compound & symmetry & case & experiment & theory & remark & result \\
\hline
SbH & P21/m & - & - & rev-vdW-DF2 & doubtful & lattice parameter a 4.591 angstrom; unit cell dimension c 4.679 angstrom \\
Y2O2Te & I4/mmm & - & - & HSE06 & - & lattice parameter a 3.912 angstrom; unit cell dimension c 12.44 angstrom; D$_{calc}$ 5.885 g cm⁻³; ⟨d$_{NN}$⟩ 2.472 angstrom; min. O–1NN distance 2.231 angstrom; maximum distance from O to its first-shell neighbors 2.231 angstrom \\
MnP-type nickel monosilicide & Pnma, orthorhombic & - & a = 5.178, b = 3.331 Å (orthorhombic Pnma, Pnma setting, powder XRD, on the paper's own axes), density = 5.86 g/cm³ (B31 (MnP type)) & r²SCAN & - & lattice parameter a 5.122 angstrom; length of lattice vector b 3.342 angstrom; unit cell dimension c 5.559 angstrom; D$_{calc}$ 6.056 g cm⁻³; ⟨d$_{NN}$⟩ 2.263 angstrom; shortest distance between nickel and a neighbouring atom 2.263 angstrom \\
rhombohedral ordered Ga$_{0.5}$Al$_{0.5}$N & R3m, rhombohedral & -1% isotropic strain within the (0001) plane & - & r²SCAN & - & lattice parameter a 3.106 angstrom; unit cell dimension c 15.43 angstrom; D$_{calc}$ 4.819 g cm⁻³; ⟨d$_{NN}$⟩ 1.894 angstrom; min. N–1NN distance 1.880 angstrom; maximum distance from N to its first-shell neighbors 1.958 angstrom \\
orthorhombic zinc orthovanadate (Zn$_{3}$V$_{2}$O$_{8}$) & Cmce, orthorhombic & - & a = 6.114, b = 11.53, c = 8.301 Å (powder X-ray diffraction, on the paper's own axes), density = 5000 kg/m³ & HSE06 & - & lattice parameter a 6.102 angstrom; length of lattice vector b 11.55 angstrom; unit cell dimension c 8.255 angstrom; D$_{calc}$ 4.864 g cm⁻³; ⟨d$_{NN}$⟩ 1.778 angstrom; average distance d$_{avg}$ from Zn to the 6 nearest atoms 2.114 angstrom \\
tetragonal GaAg$_{2}$BO$_{4}$ & I$\bar{4}$, tetragonal & - & - & HSE06 & - & lattice parameter a 4.895 angstrom; unit cell dimension c 7.547 angstrom; D$_{calc}$ 6.617 g cm⁻³; ⟨d$_{NN}$⟩ 1.759 angstrom; min. Ag–1NN distance 2.357 angstrom; maximum distance from Ag to its first-shell neighbors 2.445 angstrom \\
β-brass (CuZn) & Pm-3m & - & a = 2.94 Å (β', B2, phase below 450 °C), density = 8.32 g/cm³ (zhanghengite, calculated from X-ray cell) & r²SCAN & - & lattice parameter a 2.923 angstrom; D$_{calc}$ 8.572 g cm⁻³; ⟨d$_{NN}$⟩ 2.531 angstrom; average distance d$_{avg}$ from Zn to the 8 nearest atoms 2.531 angstrom \\
tetragonal AlZn$_{2}$CuTe$_{4}$ & I$\bar{4}$2m, tetragonal & - & - & r²SCAN & - & lattice parameter a 6.078 angstrom; unit cell dimension c 12.12 angstrom; D$_{calc}$ 5.429 g cm⁻³; ⟨d$_{NN}$⟩ 2.607 angstrom \\
TiZr2S2Se4 & C2/m & - & - & rVV10 & - & lattice parameter a 13.64 angstrom; length of lattice vector b 3.711 angstrom; unit cell dimension c 8.811 angstrom; D$_{calc}$ 4.708 g cm⁻³; ⟨d$_{NN}$⟩ 2.592 angstrom; conventional unit cell angle β 105.1 ° \\
ordered GaTe$_{0.25}$Se$_{0.25}$S$_{0.5}$ & Cm & - & - & r2SCAN+D3(BJ) & - & lattice parameter a 16.43 angstrom; length of lattice vector b 3.768 angstrom; unit cell dimension c 6.477 angstrom; D$_{calc}$ 4.575 g cm⁻³; ⟨d$_{NN}$⟩ 2.394 angstrom; conventional unit cell angle β 95.87 ° \\
orthorhombic ordered TlI$_{0.5}$Cl$_{0.5}$ & Amm2, orthorhombic & +0.5% isotropic strain within the (001) plane & - & rVV10 & - & lattice parameter a 5.066 angstrom; length of lattice vector b 4.562 angstrom; unit cell dimension c 12.49 angstrom; D$_{calc}$ 6.573 g cm⁻³; ⟨d$_{NN}$⟩ 3.160 angstrom; min. Tl–1NN distance 3.008 angstrom \\
MgZnO2 & P4/nmm & -1% biaxial strain in the (001) plane & - & r²SCAN & - & lattice parameter a 2.969 angstrom; unit cell dimension c 8.554 angstrom; D$_{calc}$ 5.360 g cm⁻³; ⟨d$_{NN}$⟩ 2.099 angstrom; min. Zn–1NN distance 2.099 angstrom; maximum distance from Zn to its first-shell neighbors 2.172 angstrom \\
tetragonal SnRh$_{2}$Cr & I4/mmm, tetragonal & uniaxial [110] strain of +1% & unstrained SnRh2Cr (tetragonally distorted Heusler, I4/mmm): a = 4.093, c = 7.291 Å & r²SCAN & - & lattice parameter a 4.128 angstrom; unit cell dimension c 7.136 angstrom; D$_{calc}$ 10.28 g cm⁻³; ⟨d$_{NN}$⟩ 2.728 angstrom; min. Rh–1NN distance 2.728 angstrom; maximum distance from Rh to its first-shell neighbors 2.933 angstrom \\
TiIrZnAl & F-43m & - & - & r²SCAN & - & lattice parameter a 6.120 angstrom; D$_{calc}$ 9.635 g cm⁻³; ⟨d$_{NN}$⟩ 2.650 angstrom \\
super-Cmcm indium antimonide & - & uniaxial [100] strain of +2.4% & unstrained InSb (cubic -43m, F-43m): density = 5770 kg/m³ & GGA-PBEsol & - & lattice parameter a 6.165 angstrom; length of lattice vector b 6.216 angstrom; unit cell dimension c 17.27 angstrom; D$_{calc}$ 7.124 g cm⁻³; ⟨d$_{NN}$⟩ 3.001 angstrom; min. In–1NN distance 3.013 angstrom \\
tetragonal InBaN & P4/nmm, tetragonal & - & - & r²SCAN & - & lattice parameter a 4.105 angstrom; unit cell dimension c 8.538 angstrom; D$_{calc}$ 6.142 g cm⁻³; ⟨d$_{NN}$⟩ 2.303 angstrom; average distance d$_{avg}$ from Ba to the 5 nearest atoms 2.883 angstrom \\